DFT results

At the AM05 level, alpha-Ag$_3$VO$_4$ shows a lattice constant a of 10.075 Å, a lattice constant b of 5.061 Å, a lattice constant c of 10.004 Å and a cell angle β of 115.66 degrees. In experiments on Ag3VO4 (C2/c), a = 10.176, b = 4.978, c = 10.214 Å (single crystal, 100 K, single-crystal X-ray diffraction, on the paper's own axes).
At the rVV10 level, Ni3Ti-type TiPd$_3$ shows a formation energy of -0.6 eV/atom. Experiment gives TiPd3 (P63/mmc) a formation enthalpy of -260 kJ/mol, or -0.674 eV per atom.
At the HSE level, tetragonal MgF$_2$ (at the r²SCAN equilibrium geometry) shows a calculated band gap of 9.5 eV. Measurements on MgF2 (P42/mnm) find a band gap of 12.0 eV.
At the GGA-PBE level, Fe2Mo3O8 (P63mc) shows a spin moment of Fe of 3.32 μB. In experiments on it, the ordered moment is 4.6 μB (for Fe, 4.2 K, neutron powder diffraction).